## PbAsSe, isolated sheet
DFT (PBEsol) results
theoretical VBM–CBM gap: 0.8 eV

## alarsite (AlAsO4)
hybrid DFT (HSE06) results
theoretical VBM–CBM gap: 5.7 eV

## In3GaTe2Se2 (space group P3m1, No. 156), uniaxial [1-100] strain of -1.5%
HSE03 results
theoretical VBM–CBM gap: 0.8 eV

## MgZnO2 (space group P3m1, No. 156), 33% unlike-species pairs, P3m1 ordering
r²SCAN0 results
theoretical VBM–CBM gap: 4.4 eV
expt.: MgZnO2 (alloy, P63mc): band gap = 4.5 eV (film)

## Na3ClI2 (space group P-3m1), +1.5% biaxial strain in the (0001) plane
HSE06@PBE results
theoretical VBM–CBM gap: 4.2 eV

## PbSn4S5 (space group I4/mmm, No. 139), constrained to the PbSn4Se5 lattice
hybrid DFT (HSE06) results
theoretical VBM–CBM gap: 0.4 eV

## ScAlN2 (space group R-3m)
DFT (PBE) results
theoretical VBM–CBM gap: 0.8 eV

## AlBN2 (space group P-4m2, No. 115), (001) in-plane biaxial strain of -1.2%
GW (G₀W₀@PBEsol) results
theoretical VBM–CBM gap: 4.7 eV

## BiSb3Se2Te4 (space group Cm, No. 8), (001) in-plane biaxial strain of -1.6%
HSE06@PBE results
remark: doubtful: the step to a band edge, which was taken from another method's bands, may not hold here
theoretical VBM–CBM gap: 0.0 eV

## ZnPbO2 (space group P4mm, No. 99), uniaxial [110] strain of -0.8%
GLLB-SC results
theoretical VBM–CBM gap: 3.2 eV

## cementite (Fe3C) (space group Pnma, No. 62)
LAK results
theoretical VBM–CBM gap: 0.0 eV
expt.: band gap = 0 eV (a metal, no gap)

## MnGeO4 (space group Cmmm, No. 65), applied [001]–[010] shear of +1.5%
DFT (PBE) results
theoretical VBM–CBM gap: 0.5 eV

## LiBaF3 (space group Pm-3m), +3% shear strain between [110] and [001]
optB88-vdW results
theoretical VBM–CBM gap: 6.7 eV
expt.: unstrained LiBaF3 (Pm-3m): optical gap = 10.08 eV (single crystal, VUV absorption edge)

## SiGe (space group C2/c, No. 15)
hybrid DFT (HSE06) results
remark: doubtful: the step to a band edge, which was taken from another method's bands, may not hold here
theoretical VBM–CBM gap: 1.1 eV
expt.: Si0.5Ge0.5 (alloy, amorphous): optical gap = 1.45 eV (film, hydrogenated a-Si,Ge:H, about 50 at.% Ge, glow discharge, Tauc plot)

## Ba2ZrTiO6 (space group P4/mmm, No. 123)
DFT (PBEsol) results
theoretical VBM–CBM gap: 1.8 eV
expt.: Ba2ZrTiO6 (alloy, Pm-3m): band gap = 3.3 eV (diffuse reflectance)

## IrCu (space group P4/mmm), on the lattice of NiCu
WC results
theoretical VBM–CBM gap: 0.0 eV